Formula, Space group, Method, Volume [Å³/atom], experimental value
MnS4Sc2, C2/m, r2SCAN, 20.2, MnS4Sc2 (Fd-3m): volume = 21.30 Å³/atom (diffraction)